{"formula": "rhombohedral AlGa₄N₂Sb₃", "sg": "#160", "xc": "HSE06", "calculated band gap [eV]": 0.00}
{"formula": "tetragonal AlNbHf₂", "sg": "#123", "case": "with the lattice vectors of Hf₂ZrAl", "xc": "HISS", "calculated band gap [eV]": 0.00}
{"formula": "PbHg2SeTe2", "sg": "P3m1", "xc": "HSE06", "calculated band gap [eV]": 0.00}
{"formula": "orthorhombic AuK₂BrCl₃", "sg": "#38", "xc": "r2SCAN", "remark": "doubtful: a missing or small moment may come from starting with too little spin, or none", "calculated band gap [eV]": 0.00}
{"formula": "tetragonal SnMnIn₂S₄", "sg": "#121", "xc": "HSE06", "calculated band gap [eV]": 0.72}
{"formula": "hexagonal Pd₃Nb", "sg": "#194", "xc": "HSE06", "calculated band gap [eV]": 0.00}
{"formula": "Ga4PNAs2", "sg": "Pm", "xc": "TPSS", "calculated band gap [eV]": 0.00}
{"formula": "hexagonal V₃Mg₂O₈", "sg": "#186", "case": "with the lattice vectors of Mg₂Mo₃O₈", "xc": "PBEsol+DMFT", "remark": "doubtful: the cells may differ in a second way, such as a distortion that only some of them made, so their differences needn't come from the stated change", "calculated band gap [eV]": 0.00}
{"formula": "hexagonal ScNaTe₂", "sg": "#194", "xc": "r2SCAN", "calculated band gap [eV]": 0.96, "experimental value": "ScNaTe2 (R-3m): band gap 1.2 eV (powder, optical absorption)"}
{"formula": "tetragonal AlAg₈", "sg": "#139", "xc": "HISS", "calculated band gap [eV]": 0.00}
{"formula": "monoclinic MoZrHf₂Se₈", "sg": "#12", "xc": "BEEF-vdW", "remark": "not the ground state", "calculated band gap [eV]": 0.00}
{"formula": "tetragonal KRb₂TeH", "sg": "#123", "case": "uniaxial strain ∥ [100]: +3%", "xc": "HSE06", "calculated band gap [eV]": 3.17}
{"formula": "tetragonal Cu₃RuY₄", "sg": "#123", "xc": "LDA", "calculated band gap [eV]": 0.00}
{"formula": "InAl3N4", "sg": "R3m", "case": "+3.6% biaxial strain in the (0001) plane", "xc": "HSE06", "calculated band gap [eV]": 2.54}
{"formula": "monoclinic Ga₂AlLa₃Ca₃Si₃", "sg": "#5", "xc": "HSE06", "calculated band gap [eV]": 0.00}
{"formula": "cubic BaF2", "sg": "Fm-3m", "xc": "PBE0", "calculated band gap [eV]": 9.64, "experimental value": "band gap 10.5 eV"}
{"formula": "wurtzite cadmium selenide", "case": "+2% biaxial strain parallel to (101̄0)", "xc": "mBEEF", "calculated band gap [eV]": 1.11, "experimental value": "unstrained CdSe (P63mc): band gap 1.7 eV (bulk)"}
{"formula": "rhombohedral CuCa", "sg": "#166", "xc": "HSE06", "calculated band gap [eV]": 0.00}
{"formula": "TaV5W2", "sg": "I4/mmm", "xc": "HSE06", "calculated band gap [eV]": 0.00}
{"formula": "BaAu2P4", "sg": "Fddd", "xc": "HSE06", "calculated band gap [eV]": 0.66}
{"formula": "tetragonal Ga₅AgZr", "sg": "#123", "xc": "HSE03", "calculated band gap [eV]": 0.00}
{"formula": "monoclinic TiLa₂MgO₆", "sg": "#12", "xc": "HISS", "calculated band gap [eV]": 5.77}
{"formula": "tetragonal TlZnCsF₄", "sg": "#107", "case": "uniaxial strain ∥ [001]: +3%", "xc": "WC", "calculated band gap [eV]": 3.98}
{"formula": "monoclinic Na₂K₂SiO₄", "sg": "#12", "xc": "HSE06", "calculated band gap [eV]": 1.95}